| compound | symmetry | case | method | remark | result | expt. |
|---|---|---|---|---|---|---|
| TaSi | P-6m2 | - | HSE12s+SOC | - | DOS within ~0.2 eV of EF 0.292 states/eV per atom; average band velocity magnitude at EF 8.094 10⁵ m/s | - |
| Mo3ZrCN | Imm2 | - | SCAN | - | DOS within ~0.2 eV of EF 0.466 states/eV per atom | - |
| TiZrSi | I4/mmm | - | r2SCAN+rVV10 | doubtful: it includes the strain energy of another functional's geometry | E_form -0.82 eV atom⁻¹ | - |
| Zn5Ge | C2/m | - | HSE06 hybrid DFT | - | DOS within ~0.2 eV of EF 0.250 states/eV per atom | - |
| Co2IrLa | C2/m | - | HSE06 hybrid DFT | - | net magnetization 1.01 Bohr magnetons per atom | - |
| Zn2MgS2Se | I-4m2 | +2.25% shear, axes [110] and [001] | GLLB-SC | - | theoretical VBM–CBM gap 3.48 eV | - |
| ordered In1.5Ga0.5S3 | R3 | - | MACE-MPA-0 (machine-learned potential) | without LO-TO splitting | highest-frequency Γ mode without LO–TO splitting 317 cm⁻¹ | - |
| InHf2B2 | Cmmm | lattice fixed to that of Ti2InB2 | DFT (PBEsol) | - | theoretical VBM–CBM gap 0.00 eV | - |
| AlInS3 | R3c | -1.5% [0001] uniaxial strain | r2SCAN meta-GGA | without LO-TO splitting | highest-frequency Γ mode without LO–TO splitting 375 cm⁻¹ | - |
| BaMn2Sb2 | I4/mmm | +3% uniaxial strain along [100] | MS-B86bl | not the ground state | net magnetization 1.59 Bohr magnetons per atom | - |
| Al2Cu4TiSc | P4/mmm | - | SOGGA11 | - | E_form -0.35 eV atom⁻¹ | - |
| InCu2Rh | P4/mmm | +2.4% [001] uniaxial strain | r2SCAN meta-GGA | - | lattice constant a 3.769 angstrom; length of lattice vector c 4.030 angstrom; crystal density 9.999 g/cm^3; mean NN distance 2.665 angstrom; minimum first-shell distance around Cu 2.665 angstrom; longest center-to-vertex distance in the Cu coordination polyhedron 2.759 angstrom | - |
| Ti2HfBa3P6 | C2/m | - | HSE06 hybrid DFT | - | DOS within ~0.4 eV of EF 0.144 states/eV per atom; highest Γ-point phonon frequency of the simulation cell 326.6 cm⁻¹; energy relative to the composition-weighted average of BaTiP2 and BaHfP2 in their R-3m forms 9.758 meV atom⁻¹ | - |
| ordered PbZr0.5Ti0.5O3 | Pm | - | DFT (PBEsol) | - | orientationally averaged electronic relative permittivity εr,∞ 5.127; isotropically averaged refractive index n(λ → ∞) 2.264 | PbZr0.5Ti0.5O3 (alloy, P4mm): refractive index = 2.54 (film, ellipsometry at 633 nm); PbZr0.5Ti0.5O3 (perovskite, P4mm): electronic permittivity = 5.64 (film, spectroscopic ellipsometry) |
| Ti2Ba3O7 | Fmm2 | P = 5 GPa | DFT (PBEsol) | - | average volume per atom 13.5 Å3/atom | - |
| Ti3GeO8 | Pmmm | - | HSE06 hybrid DFT | - | average volume per atom 10.1 Å3/atom | - |
| PdSnBi2 | Cmmm | - | PBEsol+DMFT | - | theoretical VBM–CBM gap 0.00 eV | - |
| BiCd3ClI2 | Pm | - | HSE06 hybrid DFT | - | E_form -0.60 eV atom⁻¹ | - |
| V2Ti2CN | Imm2 | - | r2SCAN meta-GGA | - | λe-ph 0.313; electron mean free path (EMFP) at 300 K 5.253 nm | - |
| ScLaPt2Al2 | P-3m1 | - | r2SCAN+SOC | - | E_form -1.15 eV atom⁻¹ | - |
| LaCuAlGa2 | Fmm2 | - | HSE06 hybrid DFT | - | average volume per atom 19.4 Å3/atom | - |
| Si2CGe | P63mc | -1.5% biaxial strain parallel to (0001) | PET-OMAD-S (machine-learned potential) | - | average volume per atom 14.7 Å3/atom | - |
| η-Sn4Au | Ccce | +1.6% biaxial strain parallel to (001) | DFT (PBEsol) | without LO-TO splitting | highest-frequency Γ mode without LO–TO splitting 134 cm⁻¹ | - |
| barium titanium trisulfide | R-3c | - | DFT-LDA | doubtful: the gap is so narrow that the bands may be crossed or inverted | theoretical minimum direct energy gap 0.035 eV | BaTiS3 (quasi-1D hexagonal, P63cm): band gap = 0.28 eV (optical absorption) |